According to SCAN, Te substituting for I (site 1 of 2) in Sb2SSeI2 (P21/m) (25% Te) has a computed widest gap near the Fermi level of 1.131 eV and a computed gap between filled and empty levels of 0.000 eV. At the PBE0 level, a neutral H interstitial in La4Ti3O12 (R-3) (38-atom cell) shows a net spin moment of the cell of 1 μB and a largest spin moment on one atom of 0.254 μB. According to SevenNet-l3i5 (machine-learned potential), a neutral Sc-on-Co antisite defect in ScZrCo₄ (F4̄3m) (24-site supercell, all Δμ = 0 relative to the elemental phases) has a formation energy of 1.3 eV. At the SCAN level, Ta at the Hf position in C15 HfZn₂ (Fd3̄m) (dopant: Ta, 12.5%) (remark: doubtful) shows a density of states within about 0.4 eV of the Fermi level of 0.842 states/eV per atom. At the SevenNet-l3i5 (machine-learned potential) level, RuCoSi₂ (P2₁) shows a lowest optical phonon at the zone centre (negative if imaginary) of 111.3 cm⁻¹. According to GGA-PBE, CrTaO₄(100) (Cmmm) (film thickness 6.5 Å) has a work function of 5.1 eV. According to GGA-PBEsol, a neutral O vacancy (site 4 of 6) in Hf2ZrNbO8 (Amm2) (24-atom cell) (remark: doubtful) has a density of states within about 0.4 eV of the Fermi level of 0.229 states/eV per atom. According to r²SCAN, chalcopyrite Ga₂PAs(110) (film thickness 17.7 Å) (remark: doubtful: it includes the strain energy of another functional's geometry) has a surface energy of 0.8 J/m². According to PET-OMat-S (machine-learned potential), a neutral S-on-Se antisite in a sheet of Sn2SeS3 (36-atom cell, from the pure elements) has a formation energy of -0.1 eV. According to HSE, LiSbO₃ (R3̄) has a computed smallest direct gap of 5.043 eV. According to GGA-PBEsol, a neutral Mg-on-In antisite in MgCdIn4O8 (F-43m) (28-atom cell, from the pure elements) has a formation energy of -0.2 eV. At the WC level, Ta₂NbGe₆ (C222) shows a density of states within about 0.4 eV of the Fermi level of 0.335 states/eV per atom. According to GGA-PBEsol, the (11-20) surface of Na2TaNbO6 (R-3) (8.2 Å film) has a mean distance to the nearest neighbour of 1.985 Å, a distance between the film's outermost nuclei of 7.571 Å and a shortest distance between two atoms of 1.780 Å. At the PBEsol+D3(BJ) level, SnGeO₄(100) (Pmn2₁) (film thickness 7.7 Å) shows an ionization energy of 6.5 eV. According to PBE+rVV10L, ZrSiC2 (R3m) (remark: doubtful: it includes the strain energy of another functional's geometry) has a formation energy of 0.0 eV per atom. At the GGA-PBE level, CdHgTe₂(112̄0) (R3m) (film thickness 4.7 Å) shows an electron affinity of 3.7 eV. At the GGA-PBEsol level, TiWTe₈ (P422) shows a lowest optical phonon at the zone centre (negative if imaginary) of -69.69 cm⁻¹. At the r²SCAN level, TeMoO₆ (P4/mmm) (remark: doubtful) shows a hole mass (harmonic mean over directions) of 1.383 m_e. According to PBE0, a neutral Zn vacancy in 2H-ZnS (36-site supercell) has a net spin moment of the cell of 2 μB and a largest spin moment on one atom of 0.249 μB. According to PET-OMat-S+D3(BJ) (machine-learned potential), Sc at the Hf position (next to 4 S and 2 Se) in Hf₃ZrS₅Se₃ (Cm) (site fraction 1/6) has a substitution energy of 0.3 eV. According to PBE+D3(BJ), SnGeSe₄ (P2/m) has a mean distance from Se to its 3 nearest neighbours of 2.653 Å. According to optB88-vdW, a sheet of WMoSSe3 (Cm) (1 layer) has a computed band gap of 1.5 eV. At the SevenNet-0 (machine-learned potential) level, MgLa₂TiO₆(010) (P2₁/c) (film thickness 5.7 Å) shows a surface energy of 0.9 J/m². At the PET-MAD-S 1.6 (machine-learned potential) level, Cd₂HgS₂Se (Cm) shows a formation energy of -0.6 eV per atom. At the GGA-PBE level, AlN (F4̄3m) shows a computed band gap of 3.3 eV. In experiments on it, the band gap is 5.34 eV (zincblende). According to DFT-LDA, a free-standing 2D crystal of AgAlCl₄ (C2/m) (4L) has a computed band gap of 2.6 eV. At the GGA-PBEsol level, Br at the S position (site 1 of 2) in a sheet of Hf₃S₄Se₂ (dopant: Br, 8.33%) (remark: doubtful) shows a work function of 5.0 eV. According to r²SCAN, Sn₂SeTe(112̄0) (R3̄m) (film thickness 8.7 Å) has a mean distance to the nearest neighbour of 2.822 Å, a distance between the film's outermost nuclei of 6.710 Å and a shortest distance between two atoms of 2.764 Å. At the GGA-PBEsol level, MoB (I41/amd) shows a volume of 10 Å³ per atom. Experimentally, it has a volume of 10.23 Å³/atom (diffraction). According to HSE06@PBE, Zn₂PI(112̄0) (P3m1) (film thickness 6.1 Å) has an electron affinity of 3.2 eV. At the GGA-PBE level, the (11-20) surface of SnCd2Se2Te (P3m1) (6.3 Å film) (remark: doubtful: it includes the strain energy of another functional's geometry) shows a surface energy of 0.4 J/m². According to GGA-PBEsol, Fe3Co3IrIn (Pmmm) has a magnetic moment of 1.7 μB per atom.